Calculated properties

crystal & symmetry & case & experimental value & method & remark & top zone-centre optical mode [1/cm] \\
\hline
HfMoTi$_{2}$N$_{4}$ & I$\bar{4}$m2, No. 119 & - & - & GGA-PBEsol & without LO-TO splitting & 600 \\
gamma-TiAl & - & -3% equibiaxial strain in (001) & - & EAM (force field) & without LO-TO splitting & 419 \\
rock-salt PbTe & Fm$\bar{3}$m, No. 225 & - & highest zone-centre phonon = 25.81 cm⁻¹ (rocksalt, single crystal, 100 K, inelastic neutron scattering) & GGA-PBEsol & without LO-TO splitting & 46 \\
wurtzite CdS & P6$_{3}$mc, No. 186 & - & CdS (F-43m): highest zone-centre phonon = 246 cm⁻¹ (film, 4.1 nm, 100 K, in situ resonant Raman) & GGA-PBE & without LO-TO splitting & 282 \\